DFT results

- SrAg₂I₄ (C2/m, monoclinic): DFT-LDA volume 35.5 A^3/atom
- Y4S4TeSe (C2/m): r²SCAN volume 29.0 A^3/atom
- AlTe (C2/m): HSE volume 24.6 A^3/atom
- Pt₃SnZrSe₁₀ (P3m1, trigonal), at a pressure of 6 GPa: rVV10 volume 21.4 A^3/atom
- ZrHf₂S₃Se₃ (P3m1, trigonal), at a pressure of 1 GPa: r2SCAN+D3(BJ) volume 23.2 A^3/atom
- rock-salt ZrN (Fm-3m), +1.5% biaxial strain in the (111) plane: TM volume 12.2 A^3/atom; vs lab value: unstrained ZrN (Fm-3m): volume = 11.99 Å³/atom (diffraction)
- ZnRh₂Ge (P4/mmm, tetragonal): GGA-PBEsol volume 13.4 A^3/atom
- LiCN (Pmmn): MACE-MPA-0 (machine-learned potential) (remark: doubtful: it relaxed to a cell whose proportions differ from the given one's by over 8%) volume 11.3 A^3/atom; vs lab value: LiCN (Pnma): volume = 17.69 Å³/atom (diffraction)